Calculated properties

DFT (LDA) run on Sr2TiTaO6 in P4/mmm finished: density of states within about 0.2 eV of the Fermi level = 0.204 states/eV per atom
DFT-PBE run on rubidium hexafluoroarsenate (RbAsF₆) in R3̄, at 3 gigapascals (remark: doubtful) finished: lattice constant c = 14.62 Å
DFT-r2SCAN run on Ta2WN3 in P3 finished: density = 14.45 g/cm³, mean distance to the nearest neighbour = 2.064 Å, lattice constant a = 5.188 Å, lattice constant c = 5.798 Å, mean distance from the W site to its first shell of neighbours = 2.101 Å
PBE0@PBE run on Mo₄SSe₅Te₂ in P3m1, ε_biax = +0.8% in the (0001) plane finished: theoretical smallest direct gap = 2.194 eV
DFT (LDA) run on Al₂Ga₂PAs₃ in P4̄m2 finished: hole mass (harmonic mean over directions) = 0.179 m_e
DFT-PBEsol run on Au₄Pd in C2/m, ε_biax = +3% in the (010) plane finished: lattice constant a = 9.714 Å, lattice constant b = 2.791 Å, lattice constant c = 7.163 Å, density = 17.72 g/cm³, mean distance to the nearest neighbour = 2.791 Å, shortest distance from Pd to its first shell of neighbours = 2.791 Å
DFT-HSE06 run on chromium silicon telluride (CrSiTe₃), 2D sheet, isotropic in-plane strain of +3% finished: largest spin moment on one atom = 3.476 μB
PET-OMat-S (machine-learned potential) run on cubic lead titanate in Pm3̄m finished: volume = 12.5 Å³ per atom [measured: PbTiO3 (P4mm): volume 12.63 Å³/atom (diffraction)]
DFT (LDA) run on ZnMnPBr in R3m (remark: doubtful) finished: density of states within about 0.2 eV of the Fermi level = 0.235 states/eV per atom, spin polarisation near the Fermi level = -29.07 %
DFT-r2SCAN run on In₂Sc₅N₇ in C2/m finished: shortest distance from N to its first shell of neighbours = 2.229 Å, longest distance from N to its first shell of neighbours = 2.333 Å
PET-OMAD-S (machine-learned potential) run on BaCuP in P63/mmc finished: volume = 22.5 Å³ per atom
PBE+U run on LiLaV3O8 in P3 finished: lattice constant a = 5.976 Å, lattice constant c = 5.171 Å